Formula  Symmetry  Case  Theory  Average volume per atom [Å³ per atom]  measured
Mg₃Se₂SnTe₂  No. 160  biaxially strained by -1.2% in the (112̄0) plane  DFT (PBEsol)  24.2  -
BiMoN₃  No. 40  [100] axis strained uniaxially by -1%  HSE06 hybrid DFT  15.4  -
CuFeNb₃  No. 69  -  r2SCAN meta-GGA  15.9  -
Li₃PO₄ (lithium orthophosphate)  No. 121  -  DFT (PBEsol)  9.6  Li3PO4 (Pnma): volume 9.93 Å³/atom (diffraction)